Computed values

CuNiO2, (100) film, about 7 Å thick (on the ordered crystal's own axes), with Na for the outermost Cu
functional: PBEsol
work function: 4.62 eV

Sc3Pd2(100) surface (P4/mbm, No. 127), 7.3 Å thick layer
functional: MS1
density of states within about 0.2 eV of the Fermi level: 1.079 states/eV per atom

SiN2 (Pa-3, No. 205), ruthenium atom occupying a silicon lattice site (RuSi), 1/16 substitution
functional: HSE06
theoretical widest gap near the Fermi level: 3.291 eV
theoretical gap between filled and empty levels: 1.746 eV
net spin moment of the cell: 2 μB
largest spin moment on one atom: 1.571 μB

In5Ga3P3As5 (Pmm2, No. 25)
functional: r²SCAN
lattice constant a: 4.142 Å
lattice constant b: 8.277 Å
lattice constant c: 11.77 Å

In2AlP2As (Cm, No. 8), neutral indium on the aluminum site (InAl), 36-site supercell, all Δμ = 0 relative to the elemental phases
functional: r2SCAN+D3(BJ)
remark: doubtful: it includes the strain energy of another functional's geometry
formation energy: 0.62 eV

scheelite-type HfGeO4, arsenic atom occupying an oxygen lattice site (AsO), 1/16 substitution
functional: r²SCAN
net spin moment of the cell: 1 μB
largest spin moment on one atom: 0.211 μB

1T-NbSe2, yttrium atom occupying a niobium lattice site (YNb), 1/9 substitution
functional: HSE06
density of states within about 0.4 eV of the Fermi level: 0.435 states/eV per atom

Cs2TlVSe4(100) surface (I-42m, No. 121), 12.7 Å thick layer
functional: HSE06
ionization potential: 5.67 eV

Fe2Pd8Al (C2/m, No. 12)
functional: EAM (force field)
remark: without LO-TO splitting
highest zone-center phonon frequency: 283 cm⁻¹

Ca3PdIn3Ge2(10-10) surface (P-62m, No. 189), 12.6 Å thick layer
functional: HSE06
density of states within about 0.2 eV of the Fermi level: 0.413 states/eV per atom

MgCdZnTe3 (Cm), (010) surface, 4.5 Å film
functional: HSE06
theoretical band gap: 3.19 eV

Ge2ZrTiO6 (R3m, No. 160), aluminum atom occupying a germanium lattice site (AlGe) (site 2 of 2), 1/6 substitution
functional: OFR2
substitution energy: -0.88 eV

SrPtIn4 (P21/m, No. 11), neutral native indium interstitial (In_i), 24-atom supercell
functional: OFR2
density of states within about 0.4 eV of the Fermi level: 0.311 states/eV per atom

AgCuAl2S4 (I-42m, No. 121)
functional: r²SCAN
lattice constant a: 5.307 Å
lattice constant c: 11.19 Å

Ca2MgPt2, (100)-oriented slab, t ≈ 9 Å, outermost Ca atoms replaced with Ba
functional: MGGAC
work function: 2.38 eV

Cd2P3I (C2/c, No. 15)
functional: HSE06
lattice constant a: 8.315 Å
lattice constant b: 9.356 Å
lattice constant c: 7.575 Å
density: 5.080 g/cm³
mean distance to the nearest neighbour: 2.468 Å
β of the conventional cell: 99.42 °
experiment: a = 8.243, b = 9.334, c = 7.516 Å (on the paper's own axes)

Na2LiRhH6 (Fm-3m, No. 225)
functional: HSE06
theoretical band gap: 4.37 eV

PbCd3Se2Te2 (Pm, No. 6), neutral tellurium on the cadmium site (TeCd) (site 3 of 3), 32-atom supercell
functional: RS-DDH
theoretical widest gap near the Fermi level: 1.659 eV
theoretical gap between filled and empty levels: 1.659 eV

Ca2SnS4 (Ama2, No. 40), neutral tin vacancy defect (VSn), 28-site supercell, all Δμ = 0 relative to the elemental phases
functional: optB88-vdW
remark: doubtful: it includes the strain energy of another functional's geometry
formation energy: 3.38 eV

ScBiSe3 (R3m)
functional: LDA
theoretical widest gap near the Fermi level: 1.107 eV
theoretical gap between filled and empty levels: 1.107 eV

MgY2 (Cmcm), (001) surface, 13.5 Å film
functional: HSE06
density of states within about 0.2 eV of the Fermi level: 1.030 states/eV per atom

HfCoSi (Pnma, No. 62), tungsten atom occupying a hafnium lattice site (WHf), 25% W-doped
functional: HSE06
density of states within about 0.4 eV of the Fermi level: 0.359 states/eV per atom

BaVF6 (R-3), (11-20) surface, 7.4 Å film
functional: r²SCAN
largest spin moment on one atom: 0.964 μB

BaUTe4 (C2/m, No. 12)
functional: r²SCAN
density of states within about 0.4 eV of the Fermi level: 0.439 states/eV per atom
spin polarisation near the Fermi level: 78.34 %
largest spin moment on one atom: 2.351 μB

CdSn5O6 (P1, No. 1), antimony atom occupying a tin lattice site (SbSn) (site 3 of 5), 1/15 substitution
functional: r2SCAN+D3(BJ)
mean distance from the doped site to its 4 nearest neighbours: 2.093 Å

MnFe6Al5, (010) film, about 12 Å thick ({110} on the underlying cubic axes), with Mg for the outermost Al
functional: r²SCAN
remark: doubtful
density of states within about 0.2 eV of the Fermi level: 0.701 states/eV per atom
spin polarisation near the Fermi level: -5.95 %
largest spin moment on one atom: 2.570 μB

Mg6Sn5Bi (C2/m), neutral Sn vacancy (site 1 of 3), 24-atom cell, from the pure elements
functional: r2SCAN+rVV10
remark: doubtful: it includes the strain energy of another functional's geometry
formation energy: 0.56 eV

In3Al2P4As(010) surface (Imm2, No. 44), 8.1 Å thick layer
functional: r²SCAN
electron affinity: 4.09 eV

Au2CuZn4(0001) surface (R-3m, No. 166), 20.4 Å thick layer
functional: r2SCAN+SOC
remark: doubtful
work function: 4.26 eV

Y2FeC2 (C2/m, No. 12), neutral carbon vacancy defect (VC) (next to 1 Fe), 30-site supercell, all Δμ = 0 relative to the elemental phases
functional: r2SCAN+rVV10
remark: doubtful: it includes the strain energy of another functional's geometry
formation energy: 1.29 eV

PrAl2Si2(10-11) surface (P-3m1, No. 164), 6.4 Å thick layer
functional: PBEsol
net magnetic moment: 0.48 μB per atom

Mn2FeSn (F-43m), (110) surface, 4.2 Å film
functional: r2SCAN+rVV10
density of states within about 0.2 eV of the Fermi level: 0.597 states/eV per atom
spin polarisation near the Fermi level: -50.59 %
largest spin moment on one atom: 4.207 μB